compound  symmetry  functional  remark  energy of formation [eV per atom]  experiment
RuTaO<sub>4</sub>  I4<sub>1</sub>md  OFR2  doubtful: it includes the strain energy of another functional's geometry  -2.10  -
InAl4AsPSb3  Cm  r²SCAN  -  -0.37  -
Ni<sub>7</sub>Au  Fm-3m  PBEsol  -  0.08  -
BaCaS<sub>2</sub>O<sub>8</sub>  R-3  r²SCAN  -  -2.40  -
MoRuRhPt  Pmmm  r2SCAN+SOC  -  -0.18  -
YVN<sub>2</sub>  R-3m  optB88-vdW  -  -1.51  -
Al<sub>3</sub>PAsSb  Cm  SevenNet-0 (machine-learned potential)  -  -0.40  -
KAgF<sub>2</sub>  P6<sub>3</sub>/mmc  r2SCAN+D4  -  -2.01  -
ZnAgGaSe<sub>2</sub>S  P1  PET-OMat-S (machine-learned potential)  -  -0.55  -
Sn3Ge3SiC  Pm  HSE06  doubtful: it includes the strain energy of another functional's geometry  0.48  -
LaMo<sub>2</sub>Ge<sub>2</sub>C  P4/mmm  HSE06  -  -0.47  -
Ba<sub>2</sub>AuP  Fm-3m  PET-OMAD-S (machine-learned potential)  -  -0.84  -
InAlBSb3  Pmn21  r2SCAN+D3(BJ)-ATM  -  0.10  -
In<sub>3</sub>Al<sub>2</sub>P<sub>2</sub>As<sub>3</sub>  R3m  HSE06  -  -0.45  -
AgBiF<sub>4</sub>  I4<sub>1</sub>/amd  PBEsol  -  -1.90  -
Zr<sub>4</sub>GaSi  I422  MS2  doubtful: it includes the strain energy of another functional's geometry  -0.65  -
ZrAlSe  P4/nmm  optB88-vdW  -  -0.92  -
Ba2BiNbO6  R-3  LDA  doubtful: it includes the strain energy of another functional's geometry  -2.81  -
Sc<sub>2</sub>NbGaC  P4/mmm  PET-OMat-S (machine-learned potential)  -  -0.53  -
rhombohedral KNbO<sub>3</sub>  -  PBEsol  -  -2.60  KNbO3 (orthorhombic perovskite, Amm2): formation enthalpy -1336 kJ/mol (powder, 298 K, oxide melt solution calorimetry with thermochemical cycle)
MoCuAl<sub>4</sub>  I4/mmm  HSE06  doubtful: it includes the strain energy of another functional's geometry  -0.25  -
CdSnF<sub>6</sub>  Fm-3m  LAK  -  -2.77  -
Ba<sub>3</sub>Mg<sub>5</sub>Ge<sub>4</sub>  P-43m  PBEsol  -  -0.29  -
NiB  Cmcm  PET-OMat-S (machine-learned potential)  -  -0.22  formation enthalpy -46.4 kJ/mol (orthorhombic, 298 K)
AlBN<sub>2</sub>  P-4m2  PET-MAD-S 1.6 (machine-learned potential)  -  -1.21  -
SrTeO<sub>4</sub>  R-3m  PBEsol  -  -1.60  -
Ba<sub>2</sub>LaNbO<sub>6</sub>  C2/m  PBEsol  -  -3.10  -
cubic Laves phase NdIr<sub>2</sub>  -  r²SCAN  -  -0.71  formation enthalpy -0.701 eV per atom (give or take 0.016, by direct synthesis calorimetry)
LiLuPdSn  F-43m  r2SCAN+rVV10  -  -0.84  -
TiNi2Si2  I4/mmm  RPA@r2SCAN  -  -0.54  -
Ag<sub>3</sub>SbTe<sub>4</sub>  I-42m  BEEF-vdW  -  -0.03  -
TiNiAl2  Cmcm  LDA  -  -0.54  -